First-principles data

## CaYSeS (R3m), +3.6% shear strain between [0001] and [1-100]
HSE06 results
calculated bandgap energy: 0.00 eV

## cubic Ba2GaNbO6 (Fm-3m)
mBJ results
calculated bandgap energy: 4.13 eV

## tetragonal Ti4CuZn (P4/mmm)
MACE-MPA-0 (machine-learned potential) results
elastic modulus C44: 84.60 GPa
Poisson's ratio (Voigt–Reuss–Hill average): 0.332
isotropic aggregate VP: 5.761 km/s
shear sound speed (polycrystalline): 2.889 km/s
θD from elastic constants: 384.7 K

## 4H-SnS2 (P6_3mc), sheared by +2.25% between the [1-100] and [11-20] axes
HISS+SOC results
calculated bandgap energy: 2.48 eV
measured: unstrained SnS2 (4-layer polytype, P63mc): band gap = 2.22 eV (optical absorption)

## tetragonal ZnTi (P4/nmm)
LAK results
density of states within about 0.2 eV of the Fermi energy: 0.788 states/eV per atom
average vF: 2.834 10⁵ m/s

## monoclinic In4Se3S (Cm)
HSE06+D3(BJ) results
lowest ω_opt(Γ) (< 0 if imaginary): 43.29 1/cm

## TiS3 (Cmcm)
r²SCAN+D3(BJ) results
mean atomic volume: 18.7 A^3/atom
measured: TiS3 (P21/m): volume = 18.12 Å³/atom (293 K, diffraction)

## NaSe (P-1)
HSE06 results
calculated bandgap energy: 2.05 eV

## orthorhombic Mo2Ru2CoIrSi6 (Fmm2)
r²SCAN+SOC results
density of states within about 0.4 eV of the Fermi energy: 0.414 states/eV per atom

## trigonal Zr2CN4 (P-3m1)
r2SCAN results
ΔEf: -1.30 eV per atom

## cubic K2HfNbO6 (Fm-3m)
PBEsol results
density of states within about 0.2 eV of the Fermi energy: 0.519 states/eV per atom
Hill shear modulus: 95.75 GPa
E_Hill: 241.1 GPa
elastic modulus C11: 370.0 GPa
elastic modulus C12: 65.14 GPa
elastic modulus C44: 69.50 GPa

## cubic Ba2RuGaO6 (Fm-3m)
HSE06 results
remark: not the ground state
calculated bandgap energy: 2.11 eV

## tetragonal Rb2KTcO4 (I-4)
PBEsol results
elastic modulus C33: 26.87 GPa
elastic modulus C44: 10.34 GPa
Poisson's ratio (Voigt–Reuss–Hill average): 0.333
isotropic aggregate VP: 3.441 km/s
shear sound speed (polycrystalline): 1.720 km/s
θD from elastic constants: 212.0 K

## Cd3ZnS2Te2 (P3m1), at 6 GPa
PBEsol results
mean atomic volume: 25.2 A^3/atom

## ScGa2AlN4 (I-4)
MACE-MPA-0 (machine-learned potential) results
lowest ω_opt(Γ) (< 0 if imaginary): 189.2 1/cm

## HfZrN2O (I4mm)
HSE06 results
calculated lowest direct bandgap: 3.204 eV

## orthorhombic CdZrO3 (Pnma), fixed CaZrO3 cell
HSE06 results
calculated lowest direct bandgap: 3.985 eV

## trigonal SrNiTeO6 (P312), ε_biax = +1.2% in the (0001) plane
PBEsol results
lowest ω_opt(Γ) (< 0 if imaginary): 122.3 1/cm

## tetragonal Nb2VCuAu (I4mm)
r2SCAN results
density of states within about 0.4 eV of the Fermi energy: 0.665 states/eV per atom
energy of mixing ΔE_mix (reference states: Nb2VAu2 and Nb2VCu2, both in space group I4/mmm): -19.75 meV atom⁻¹

## rhombohedral Ba3Bi2O8 (R-3m)
PBEsol results
calculated lowest direct bandgap: 1.308 eV

## triclinic BiSb3P4Te4 (P1)
rVV10 results
Hill shear modulus: 8.93 GPa
E_Hill: 23.23 GPa
Poisson's ratio (Voigt–Reuss–Hill average): 0.300

## rhombohedral NaLiTiTeO6 (R3)
PBEsol results
remark: doubtful
reciprocal of the direction-averaged inverse hole effective mass: 3.688 m₀

## Ni2AuGa (Fm-3m)
BEEF-vdW results
ΔEf: -0.15 eV per atom

## rhombohedral CaAgTeI (R-3m)
r²SCAN+D3(BJ) results
ΔEf: -1.29 eV per atom

## tetragonal Lu3Ni2Au (P4/mmm)
BEEF-vdW results
density of states within about 0.2 eV of the Fermi energy: 0.669 states/eV per atom
Hill shear modulus: 37.77 GPa
E_Hill: 99.29 GPa
elastic modulus C11: 133.0 GPa
elastic modulus C12: 67.63 GPa
elastic modulus C13: 64.43 GPa

## trigonal ZrTi2Ni3Si3 (P3m1), ε_biax = +3% in the (0001) plane
MACE-MPA-0 (machine-learned potential) results
strain-induced change in total energy: 21.36 meV atom⁻¹
mean biaxial stress (tension positive): 7.302 GPa

## orthorhombic SrCO3 (Imm2)
WC results
ΔEf: -2.30 eV per atom
measured: SrCO3 (Pnma): formation enthalpy = -1220.1 kJ/mol (298 K)

## orthorhombic TiCuAl2 (Imm2), fixed CoCuAl2 cell
LDA results
density of states within about 0.2 eV of the Fermi energy: 0.799 states/eV per atom
average vF: 3.462 10⁵ m/s

## cubic K3VSe4 (I-43m), fixed Tl3VSe4 cell
HSE06 results
calculated lowest direct bandgap: 1.994 eV

## lithium niobite (LiNbO2), uniaxial [11-20] strain of -3%
HSE06 results
calculated lowest direct bandgap: 2.213 eV

## tetragonal Lu2RuAgC (P4/mmm)
r2SCAN results
ΔEf: -0.48 eV per atom

## kotulskite (PdTe) (P6_3/mmc)
TPSS results
density of states within about 0.2 eV of the Fermi energy: 0.519 states/eV per atom
average vF: 5.791 10⁵ m/s